HSE06 gives the (101) tetragonal CoLaSb2 surface in P4/nmm (film thickness 11.9 Å) (remark: doubtful: it includes the strain energy of another functional's geometry) a surface energy σ of 0.77 J m⁻². PBEsol predicts that the (100) surface of LaAg2Al2 in P4/nmm (13.2 Å film) has a near-Fermi-level density of states (DOS, window half-width ≈ 0.2 eV) of 0.723 states/eV per atom. vdW-DF2 gives a (100) slab of Mo4Zr (t_film ≈ 7 Å, surface ∥ parent {210}_cubic, outermost Mo → W) a near-Fermi-level density of states (DOS, window half-width ≈ 0.2 eV) of 0.917 states/eV per atom. PBEsol+DMFT gives Ir substituting for Co (site 4 of 4) in FeCo7Pt8 in C2/m (1 in 21) a maximum long-time d-shell magnetic moment in the paramagnetic phase of 2.730 μ_B and a maximum instantaneous local moment of a d shell of 2.917 μ_B. mBEEF gives wurtzite HgSe an atomic volume of 29.6 Å³/atom. Measurements on HgSe (F-43m) find a volume of 28.07 Å³/atom (diffraction). PET-MAD-S 1.6 (machine-learned potential) predicts that triclinic Zr3Se4 in P-1 has an atomic volume of 23.0 Å³/atom. HSE06 predicts that orthorhombic VTaRuTiO8 in Imm2 (remark: doubtful) has a maximum spin magnetic moment on a single atom of 1.055 μ_B. LDA gives the (110) monoclinic Ti8N3O2 surface in C2/m (film thickness 10.1 Å) (remark: doubtful: it includes the strain energy of another functional's geometry) a surface energy σ of 2.58 J m⁻².